First-principles data

DFT-LDA run on NiFe [C2/m], ε_biax = -0.75% in the (100) plane finished: magnetization M = 1.62 Bohr magnetons per atom [lab value: unstrained Fe0.5Ni0.5 (alloy, Fm-3m): saturation moment per atom = 1.65 μB (magnetisation)]
PET-OMat-S (machine-learned potential) run on PdCu4Al4Sn [Cm], ε_biax = +1% in the (001) plane finished: cell volume per atom = 15.4 Å³ per atom
AM05 run on Ag3Cu3Al2 [Pmm2] finished: formation enthalpy = -0.06 eV per atom
DFT (r2SCAN) run on GeBiSbTe4 [R3m], (0001) in-plane biaxial strain of +2%, no out-of-plane cell relaxation finished: calculated bandgap = 0.32 eV [lab value: unstrained GeBiSbTe4 (trigonal, R-3m): band gap = 0.2 eV]
DFT (PBE) run on Sn3CdHgSe5 [Cm] finished: average distance from the Hg site to its 5 nearest neighbors = 2.933 Å
DFT (PBEsol) run on murashkoite (iron monophosphide), (001) in-plane biaxial strain of +4.5%, no out-of-plane cell relaxation finished: calculated bandgap = 0.00 eV
DFT (PBEsol) run on CaSbBr [Fdd2] finished: cell volume per atom = 30.0 Å³ per atom
DFT (PBEsol) run on SnGe3 [R3m], ε_biax = +1% in the (0001) plane finished: out-of-plane strain normal to (0001) = -0.465 %
LAK run on AgMg [R-3m] finished: formation enthalpy = -0.03 eV per atom [lab value: AgMg (β-brass type): formation enthalpy = -36.9 kJ/mol (273 K)]
DFT-LDA run on In2AsSb [P-4m2] finished: C44 = 30.18 GPa, Poisson's ratio (Hill) = 0.308, Vickers hardness (empirical model) = 3.458 GPa, longitudinal sound speed in the polycrystalline material = 3.775 km/s, isotropic aggregate VS = 1.988 km/s, Debye temperature from elastic wave velocities = 211.7 K
MACE-MPA-0 (machine-learned potential) run on Ba2AlTaO6 (barium aluminum tantalate) [Fm-3m], relaxed from R-3 finished: formation enthalpy = -3.14 eV per atom
DFT (PBE) run on HfTi4Cr2N7 [R3m] (remark: doubtful) finished: highest spin moment of any atom = 2.094 μ_B